{"compound": "ilmenite-type LiNbO3", "space_group": "R-3", "observed": "volume 11.26 Å³/atom (diffraction)", "method": "PET-OMat-S (machine-learned potential)", "volume [Å³/atom]": 11.6}
{"compound": "WMoSe4", "space_group": "P-6m2", "system": "-1.6% biaxial strain in the (0001) plane", "method": "PBE+D3(BJ)", "volume [Å³/atom]": 19.3}
{"compound": "ordered SrBiO2Br0.5Cl0.5", "space_group": "#38", "system": "-0.75% equibiaxial strain in (001)", "method": "PET-MAD-S 1.6 (machine-learned potential)", "volume [Å³/atom]": 20.6}
{"compound": "ordered CdS0.2Te0.8", "space_group": "#160", "system": "under uniaxial strain of -1.6% in the [11-20] direction", "method": "PET-OMat-S (machine-learned potential)", "volume [Å³/atom]": 34.0}
{"compound": "niobia", "space_group": "#25", "system": "+1.5% equibiaxial strain in (001)", "observed": "unstrained Nb2O5 (C2/c): volume 11.91 Å³/atom (diffraction)", "method": "PET-MAD-S 1.6 (machine-learned potential)", "volume [Å³/atom]": 12.7}
{"compound": "iron monoboride", "space_group": "#62", "observed": "volume 8.23 Å³/atom (300 K, diffraction)", "method": "PBEsol", "volume [Å³/atom]": 7.7}
{"compound": "HfWZr2Si4", "space_group": "Pm", "system": "-3% uniaxial strain along [010]", "method": "PBEsol", "volume [Å³/atom]": 16.0}
{"compound": "Ta9Co2S6", "space_group": "#189", "method": "PBE", "volume [Å³/atom]": 18.0}